First-principles data

formula  symmetry  method  formation energy [eV per atom]  expt.
β-Li2O3Ti  C2/c, no. 15  DFT (r2SCAN)  -2.9  formation enthalpy = -1670.7 kJ/mol (298.15 K)
YSeCl  Pmmn  r2SCAN+rVV10  -2.4  -
tetragonal CdGeSe3  I-42d, no. 122  r2SCAN+rVV10  -0.5  -
AgNbSe3  Cmcm  r2SCAN+rVV10  -0.7  -
Be(OH)2  Aea2  r2SCAN+rVV10  -1.8  Be(OH)2 (beta, P212121): formation enthalpy = -216.5 kcal/mol (298 K)
GdGaGe  P-6m2  DFT (r2SCAN)  -0.7  -
rhombohedral Ca6H12Mo  R-3, no. 148  r2SCAN+rVV10  -0.5  -
tetragonal AcB4Ir4  P42/n, no. 86  DFT (r2SCAN)  -0.6  -
monoclinic BrNbO2  P21/m, no. 11  r2SCAN+rVV10  -2.4  -
MgHg2  I4/mmm  DFT (r2SCAN)  -0.1  formation enthalpy = -60.5 kJ/mol (298 K, Knudsen effusion mass spectrometry)
orthorhombic DyNiSi  Pnma, no. 62  DFT (r2SCAN)  -0.9  -
AgZnF3  Pm-3m  r2SCAN+rVV10  -2.0  -
CsPt5GaPb2  P4/mmm  r2SCAN+rVV10  -0.4  -
cubic Cd2O7Ta2  Fd-3m, no. 227  r2SCAN+rVV10  -2.5  -
BaY2PtO5  P4/mbm  DFT (r2SCAN)  -3.0  -
HfOs2  P63/mmc  DFT (r2SCAN)  -0.4  -
fcc HPd  -  r2SCAN+rVV10  -0.1  -
tetragonal Ag2BrI  I41/amd, no. 141  r2SCAN+rVV10  -0.3  -
CrB-type SiSr  -  DFT (r2SCAN)  -0.5  formation enthalpy = -103.4 kJ/mol (powder, 298 K, Knudsen effusion mass spectrometry and weight loss)
LaRh3B  Pm-3m  r2SCAN+rVV10  -0.7  -
triclinic Cs3GdO5Rb4  P1, no. 1  DFT (r2SCAN)  -1.6  -
rhombohedral Li2Rh7Sr3  R-3m, no. 166  DFT (r2SCAN)  -0.2  -
monoclinic Cl5GaRu  C2/c, no. 15  DFT (r2SCAN)  -1.0  -
Nd2NiCuC4  Pmm2  DFT (r2SCAN)  -0.2  -
monoclinic Br3GeRb  P21/m, no. 11  r2SCAN+rVV10  -1.2  -
trigonal Co3KO6  P-31m, no. 162  r2SCAN+U  -1.2  -
trigonal Br9Cs3Sn2  P3m1, no. 156  r2SCAN+rVV10  -1.4  -
trigonal I4MgSn  P3m1, no. 156  r2SCAN+rVV10  -0.8  -
monoclinic O4WZn  P2/c, no. 13  r2SCAN+D4  -2.2  formation enthalpy = -293 kcal/mol, or -2.12 eV/atom (298 K)
LiLa2Rh2  P4/mbm  DFT (r2SCAN)  -0.5  -
cubic Ni2P  Fm-3m, no. 225  DFT (PBE)  -0.5  Ni2P (P-62m): formation enthalpy = -44 kcal/mol (298 K)
monoclinic P2Y  P21/c, no. 14  r2SCAN+rVV10  -1.2  -